We ran DFT (PBE) on La2Co2O3Se2 (I4/mmm) (spins ferromagnetic) (remark: doubtful: it includes the strain energy of another functional's geometry) and found that its formation energy is -1.8 eV per atom. When scandium indium aluminum nitride (Sc₂InAlN₄) (No. 10) is calculated with DFT (PBEsol), the electron effective mass is 0.50 electron masses. We ran GW (G₀W₀@PBE) on ordered Sc₀.₇₅Ga₀.₂₅N (No. 65) and found that its computed band gap is 1.5 eV. We ran PET-MAD-S 1.6 (machine-learned potential) on intermetallic Li₂PdAl (No. 216) and found that its longitudinal speed of sound in a polycrystal is 4.912 km/s, its transverse speed of sound in a polycrystal is 2.565 km/s and its elastic Debye temperature is 354.0 K. When In₂AlP₂As (No. 156) is calculated with SevenNet-0 (machine-learned potential), the volume is 25 Å³ per atom. When Ga₃Al₂P₄As (No. 8) (uniaxial [001] strain of +2%) is calculated with HSE06@PBE, the computed smallest direct gap is 2.512 eV. When Mn2PF (R-3m) is calculated with DFT (LDA) (remark: not the ground state), the magnetic moment is 1.7 μB per atom. When tetragonal rutile SnO₂ is calculated with DFT (LDA), the volume is 12 Å³ per atom. Measurements on it find a volume of 11.91 Å³/atom (diffraction). We ran DFT (PBE) on ordered In₀.₅Al₀.₅Bi (No. 47) and found that its density of states within about 0.2 eV of the Fermi level is 0.446 states/eV per atom and its mean Fermi velocity is 9.688 10⁵ m/s. When Sn₂TaNb₃Ge₄Sb₂ (No. 107) is calculated with SevenNet-l3i5 (machine-learned potential), the bulk modulus is 132 GPa. We ran DFT (PBEsol) on intermetallic AgIn (No. 12) ((001) biaxial strain, ε = -1.2%) and found that its density of states within about 0.2 eV of the Fermi level is 0.306 states/eV per atom, its mean Fermi velocity is 12.31 10⁵ m/s, its energy relative to the unstrained cell is 2.240 meV/atom and its mean in-plane stress, positive in tension is -1.542 GPa. When intermetallic HfIn (No. 62) is calculated with DFT (PBEsol), the volume is 22 Å³ per atom.